{"compound": "F₂ILa", "space_group": "R3̄m, no. 166", "system": "-1.5% biaxial strain in the (0001) plane", "method": "PET-OMAD-S+D3(BJ) (machine-learned potential)", "volume [Å^3/atom]": 20.7}
{"compound": "Hg2Mg4SeTe5", "space_group": "P3m1", "method": "HSE06", "volume [Å^3/atom]": 33.0}
{"compound": "CuGaHg₂S₄", "space_group": "I4̄2m, no. 121", "method": "PET-MAD-S 1.6 (machine-learned potential)", "volume [Å^3/atom]": 22.1}
{"compound": "PtSn₂Te₆", "space_group": "P3̄m1, no. 164", "system": "-3.6% biaxial strain in the (10-10) plane", "method": "r2SCAN+rVV10", "volume [Å^3/atom]": 28.4}
{"compound": "PW", "space_group": "I4₁md, no. 109", "method": "HSE06", "volume [Å^3/atom]": 14.3, "lab value": "PW (Pnma): volume 14.39 Å³/atom (diffraction)"}
{"compound": "BrCl₃CuGa", "space_group": "P1, no. 1", "method": "PBEsol", "volume [Å^3/atom]": 26.1}
{"compound": "Al₅Pt₂Ti", "space_group": "P2/m, no. 10", "method": "r2SCAN+rVV10", "volume [Å^3/atom]": 15.0}
{"compound": "B₃N₄Sc", "space_group": "Amm2, no. 38", "system": "Ima2 order", "method": "OFR2", "volume [Å^3/atom]": 8.1}
{"compound": "Cd₃S₂Se₃Sn₂", "space_group": "R3m, no. 160", "method": "PET-OMat-S (machine-learned potential)", "volume [Å^3/atom]": 24.2}
{"compound": "S₂Si", "space_group": "Pa3̄, no. 205", "method": "rev-vdW-DF2", "volume [Å^3/atom]": 15.8, "lab value": "S2Si (I-42d): volume 21.34 Å³/atom (diffraction)"}
{"compound": "Ga₂GePbY₃", "space_group": "Cm, no. 8", "method": "PET-OMAD-S (machine-learned potential)", "volume [Å^3/atom]": 23.1}
{"compound": "AgIO₂Sr₂", "space_group": "R3̄m, no. 166", "method": "SOGGA", "volume [Å^3/atom]": 24.0}
{"compound": "ordered Hf₀.₅Ti₀.₅AuCuIn", "space_group": "I4̄, no. 82", "method": "BEEF-vdW", "volume [Å^3/atom]": 18.5}
{"compound": "A7 P", "system": "+1% uniaxial strain along [1-100]", "method": "r2SCAN+D3(BJ)", "volume [Å^3/atom]": 15.5, "lab value": "unstrained P (Cmce): volume 19.03 Å³/atom (293 K, diffraction)"}
{"compound": "Be2HgZnTeSe3", "space_group": "Cm", "method": "r2SCAN", "volume [Å^3/atom]": 22.9}
{"compound": "ordered Hf₀.₅Ti₀.₅Au", "space_group": "C2/m, no. 12", "system": "+3.6% uniaxial strain along [100]", "method": "PET-OMat-S (machine-learned potential)", "volume [Å^3/atom]": 18.5}